orthorhombic SmFeCo (Imma)
functional: r2SCAN
modulus of rigidity (G): 37 GPa
Young's modulus: 100 GPa

triclinic Ag₂InGaSeS₃ (P1)
functional: HSE06
HSE06 hole complexity factor: 1.3
smallest eigenvalue of the HSE06 hole effective mass tensor: 0.47 m₀
HSE06 hole effective mass along the heaviest direction: 1.50 m₀
minimum same-k energy spacing between the topmost valence band and the next near the valence band maximum in HSE06: 0.10 eV
assured p-type complexity factor at the HSE06 level: 1.3
assured DOS mass md* for holes from HSE06: 0.98 m₀

monoclinic ordered Sb₂Te₁.₅S₁.₅ (Cm)
functional: r²SCAN+rVV10
crystallographic density Dx: 5.56 g cm⁻³
formation energy ΔEcp relative to the most competing phases: 25 meV atom⁻¹
cohesion energy: 2.99 eV/atom

trigonal BiMn₂O₆ (P-31m)
functional: r2SCAN
maximum local magnetic moment: 2.38 Bohr magnetons
magnetisation μ0M: 0.61 T
absolute DOS spin polarization at EF: 26 %
energy of the lowest non-ferromagnetic order relative to the ferromagnetic state: 5 meV per magnetic atom

monoclinic SnSiO₃ (P2/c)
functional: r²SCAN+rVV10
volume: 14.5 A^3/atom

monoclinic FeCo₄Ni₈ (C2/m)
functional: r²SCAN, with faces that a learned potential relaxed and DFT didn't
formation energy of a 5 nm nanoparticle from MLIP-relaxed slabs (no DFT relaxation): 0.200 eV/atom

orthorhombic HfCoP (Pnma)
functional: PBEsol
crystallographic density Dx: 11.25 g cm⁻³
formation energy ΔEcp relative to the most competing phases: -118 meV atom⁻¹
density of states at the Fermi level: 0.12 per eV per atom

orthorhombic LuNiGa₄ (Cmcm), (010) face
functional: RPBE
DFT-RPBE adsorption energy Ead of molecularly adsorbed CO₂: -0.19 eV

monoclinic USb₂O₆ (C2/m)
functional: r²SCAN+U+rVV10
volume: 14.7 A^3/atom
experiment: volume 14.96 Å³/atom (diffraction)

orthorhombic K₃Hg₈In₃ (Immm), (103) face
functional: r²SCAN+rVV10
remark: perhaps lowered by a distortion
surface energy per unit area: 0.50 J/m^2

ScPdGa (Pnma), (210) surface
functional: PBEsol
electron work function: 3.89 eV

Co2VSe3 (P21/m)
functional: r2SCAN
formation energy from the elements: -0.51 eV/atom